First-principles data

crystal & symmetry & system & method & remark & result & experiment \\
\hline
Si3GeO8 & Pmmm & +1% uniaxial strain along [100] & DFT-PBEsol & - & mean electron mass 0.41 m_e & - \\
cubic rubidium trifluorozincate & - & - & r2SCAN+D4 & - & lowest optical phonon at the zone centre (negative if imaginary) 125.9 cm⁻¹; mean electronic relative permittivity 2.400; long-wavelength refractive index (mean over directions) 1.549; birefringence (extraordinary less ordinary index) 0.000 & refractive index 1.508 (powder, at 589 nm, grain immersion) \\
Sr & Im-3m & +1.6% biaxial strain in the (001) plane & PET-MAD-S 1.6 (machine-learned potential) & - & volume 56 Å³/atom & unstrained Sr (Fm-3m): volume 56.32 Å³/atom (diffraction) \\
CdPbSeTe & P3m1 & - & HSE06+D3(BJ) & - & calculated band gap 1.2 eV & - \\
CoFeReTi & P4mm, no. 99 & - & DFT-PBEsol & doubtful: it includes the strain energy of another functional's geometry & energy of formation 0.0 eV/atom & - \\
SnGeSb4Te8 & R-3m & - & DFT (LDA) & - & calculated band gap 0.2 eV & - \\
defect chalcopyrite cadmium selenogallate & I-4, no. 82 & -0.75% (110) biaxial strain & DFT-r2SCAN & - & lattice constant c 10.73 Å; density 5.210 g/cm³; mean distance to the nearest neighbour 2.451 Å; shortest distance from Cd to its first shell of neighbours 2.651 Å; longest distance from Cd to its first shell of neighbours 2.658 Å; strain normal to the (110) plane 0.538 % & unstrained CdGa2Se4 (defect chalcopyrite, I-4): a = 5.743, c = 10.73 Å (298 K), density 5.32 g/cm³ \\
KLaO6Ti2 & Fm-3m, no. 225 & - & BLYP & - & energy relative to the P4/mmm order with 33% unlike pairs 50.98 meV/atom & - \\
CCr3N3Ru & P3m1, no. 156 & - & DFT-PBE & doubtful: it includes the strain energy of another functional's geometry & energy of formation -0.1 eV/atom & - \\
Bi4Sb2Te9 & - & 2D slab & DFT-PBEsol & - & calculated smallest direct gap 1.013 eV & - \\
MoO12Te3 & R-3, no. 148 & - & PET-OMAD-S (machine-learned potential) & - & lowest optical phonon at the zone centre (negative if imaginary) 92.42 cm⁻¹ & - \\
AsNb2P2Ta & Cm, no. 8 & - & PET-OMat-S (machine-learned potential) & - & volume 17 Å³/atom & - \\
PdCr2RuP4 & P-3m1 & +2.4% biaxial strain in the (0001) plane, other dimensions held & DFT-PBE & - & mean distance to the nearest neighbour 2.395 Å; shortest distance from P to its first shell of neighbours 2.341 Å; longest distance from P to its first shell of neighbours 2.604 Å & - \\
quicksilver & P6/mmm, no. 191 & - & DFT (LDA) & - & density of states within about 0.2 eV of the Fermi level 0.266 states/eV per atom; mean Fermi velocity 10.23 10⁵ m/s & - \\
LuO3Y & P3m1, no. 156 & - & DFT-PBE & - & density 7.833 g/cm³; mean distance to the nearest neighbour 2.246 Å; lattice constant a 3.618 Å; lattice constant c 5.834 Å; mean distance from the Y site to its 7 nearest neighbours 2.367 Å & - \\
Sb2Se3 & Pnma & - & PBE+D3(BJ) & - & volume 26 Å³/atom & volume 26.92 Å³/atom (diffraction) \\
barium dichloride & P-62m, no. 189 & - & DFT-PBE & - & hole mass (harmonic mean over directions) 1.130 m_e & - \\
GeBiSbTe4 & C2/m & +0.5% biaxial strain in the (010) plane & DFT-r2SCAN & - & energy relative to the unstrained cell 0.406 meV/atom; mean in-plane stress, positive in tension 0.416 GPa & - \\
LaSm & R-3m, no. 166 & - & DFT-PBEsol & - & volume 33 Å³/atom & - \\
Mg3MnO4 & C2/m, no. 12 & ε_[001] = -1.5%, uniaxial & rigid-ion Morse (force field) & - & energy relative to the unstrained cell 1.655 meV/atom; uniaxial stress, positive in tension -3.591 GPa & - \\
ordered Sn0.5Ge0.4Si0.1 & Cm, no. 8 & uniaxial ε_[010] = +3%, ε⊥ = 0 & revTPSS & - & calculated band gap 0.0 eV & - \\
C5GePb5Sn & Cm, no. 8 & - & MACE-MPA-0 (machine-learned potential) & - & volume 20 Å³/atom & - \\
brookite titanium(IV) oxide & Pbca, no. 61 & -0.8% (010) biaxial strain & Buckingham (force field) & - & energy relative to the unstrained cell 0.850 meV/atom; mean in-plane stress, positive in tension -1.668 GPa & - \\
ordered CuIn0.5Al0.5O2 & P-3m1, no. 164 & - & r2SCAN+rVV10 & - & energy of formation -1.7 eV/atom & - \\